{"compound": "orthorhombic CoNiCu₂", "space_group": "#25", "method": "PBEsol", "magnetization M [μB/atom]": 0.49}
{"compound": "rhombohedral GaS (gallium monosulfide)", "space_group": "#166", "system": "neutral point defect Sᵢ, 28-atom cell, S-rich", "method": "LDA", "remark": "doubtful: it includes the strain energy of another functional's geometry", "formation energy E_f [eV]": 1.46}
{"compound": "tetragonal ThOS (thorium oxide sulfide)", "space_group": "#129", "system": "(1 0 0) surface plane, 7.9 Å film", "method": "PBEsol", "computed smallest valence-to-conduction band gap at the same k-point [eV]": 2.128, "measured": "ThOS (P4/nmm): optical gap 2.22 eV (at an unstated temperature, by optical absorption, on a single crystal)"}
{"compound": "monoclinic cupric fluoride(0 1 0) slab", "space_group": "#14", "system": "11.6 Å film", "method": "PBEsol", "remark": "doubtful", "DOS within ~0.2 eV of EF [states/eV per atom]": 0.816}
{"compound": "hcp nickel(0001) slab", "space_group": "#194", "system": "8.0 Å film", "method": "PBE", "magnetization M [μB/atom]": 0.65}
{"compound": "NbWMo", "space_group": "P3m1", "method": "r2SCAN", "DOS within ~0.2 eV of EF [states/eV per atom]": 0.457, "average electron speed at the Fermi level [10⁵ m/s]": 8.014}
{"compound": "rock-salt silver(I) chloride(1 1 0) slab", "system": "3.8 Å film", "method": "PBEsol", "E_vac − E_CBM [eV]": 4.34, "measured": "AgCl (Fm-3m): electron affinity 3 eV"}
{"compound": "rhombohedral Zr₃TaC₄", "space_group": "#166", "system": "neutral point defect Zr_Ta, 32-atom cell", "method": "PBEsol", "mean radial shift ⟨Δr⟩ of the defect's first neighbours (negative if inward) [angstrom]": 0.049, "maximum host-atom displacement [angstrom]": 0.049}
{"compound": "tetragonal Ba₃CaF₄Cl₄", "space_group": "#107", "method": "PBE", "mean electronic dielectric constant ε∞": 2.915, "long-wavelength refractive index n∞ averaged over polarisation directions": 1.707, "ne − no": -0.024}
{"compound": "cubic YBi₃Cl₁₂", "space_group": "#229", "method": "r2SCAN", "electron effective mass [mₑ]": 0.27}
{"compound": "tetragonal Sr₄Sb₄BiP₃", "space_group": "#107", "method": "r2SCAN", "DOS within ~0.4 eV of EF [states/eV per atom]": 0.229}
{"compound": "NaGaSi2O6", "space_group": "C2/c", "method": "PBEsol", "computed largest energy gap near the Fermi level [eV]": 4.377, "computed energy gap between occupied and unoccupied states [eV]": 4.377}